Simulation summary

ZnZrTa (space group Cmme, #67) by PET-OMAD-S (machine-learned potential) -> atomic volume 17.7 Å^3/atom
NbMo5W2 (space group P-4m2) by PET-OMat-S (machine-learned potential) -> atomic volume 16.5 Å^3/atom
Cs2PuBr5Cl (space group Cm, #8) by GGA-PBEsol -> atomic volume 35.5 Å^3/atom
Mg2Cd2TeS3 (space group Cm) by r²SCAN -> atomic volume 26.3 Å^3/atom
PdTe5 (space group P2/m, #10) by PET-OMAD-S (machine-learned potential) -> atomic volume 27.5 Å^3/atom
ordered Zn0.25Cd0.75Te (space group R3m, #160) by GGA-PBEsol -> atomic volume 32.6 Å^3/atom
ordered Si0.75Ge0.25TeI (space group P1, #1), under biaxial strain of -2.25% in the (010) plane by rVV10 -> atomic volume 34.8 Å^3/atom
Sc3In2Al (space group P4/mmm, #123) by MACE-MPA-0 (machine-learned potential) -> atomic volume 21.7 Å^3/atom
Ca3BN3 (space group P4/mmm) by MACE-MPA-0 (machine-learned potential) -> atomic volume 14.9 Å^3/atom [experiment: volume = 14.78 Å³/atom (diffraction)]
InGa2Al3As6 (space group Pmm2) by GGA-PBEsol -> atomic volume 23.6 Å^3/atom
CdZn2SeTe2 (space group I-4m2, #119) by DFT-LDA -> atomic volume 27.5 Å^3/atom
Ba2N2F (space group C2/c, #15) by r²SCAN -> atomic volume 19.8 Å^3/atom
rutile GeO2, +1% strain applied along the [001] axis by SG4 -> atomic volume 9.4 Å^3/atom [experiment: unstrained GeO2 (P42/mnm): volume = 9.26 Å³/atom (diffraction)]
HfCuSn (space group P63mc, #186), -2% strain applied along the [1-100] axis by r²SCAN -> atomic volume 18.2 Å^3/atom
W5Pt (space group Cmmm, #65) by r²SCAN -> atomic volume 15.8 Å^3/atom
BaCaIrGa (space group R3m, #160) by PET-OMAD-S (machine-learned potential) -> atomic volume 31.3 Å^3/atom
tetragonal YSi2, under biaxial strain of +1% in the (001) plane by PET-OMat-S (machine-learned potential) -> atomic volume 19.4 Å^3/atom [experiment: unstrained YSi2 (P6/mmm): volume = 17.71 Å³/atom (diffraction)]
Cd2HgSe2Te (space group Cm, #8) by r²SCANh+SOC -> atomic volume 30.7 Å^3/atom
NaY2AgSe4 (space group P2/m), -3% uniaxial strain along [010] by SevenNet-l3i5 (machine-learned potential) -> atomic volume 25.0 Å^3/atom
BaAgP (space group P63/mmc, #194) by PET-OMAD-S (machine-learned potential) -> atomic volume 25.2 Å^3/atom [experiment: volume = 25.76 Å³/atom (diffraction)]
hexagonal MoP, +2.4% strain applied along the [1-100] axis by HSE -> atomic volume 14.3 Å^3/atom [experiment: unstrained MoP (P-6m2): volume = 14.35 Å³/atom (diffraction)]
ordered Mg0.25Cd0.25Zn0.5S (space group Amm2, #38) by GGA-PBEsol -> atomic volume 21.3 Å^3/atom
HfNb2CN2 (space group I4mm, #107) by GGA-PBEsol -> atomic volume 11.1 Å^3/atom
Ga2AlN3 (space group I-4m2, #119), under biaxial strain of -1.5% in the (110) plane by mBEEF -> atomic volume 10.8 Å^3/atom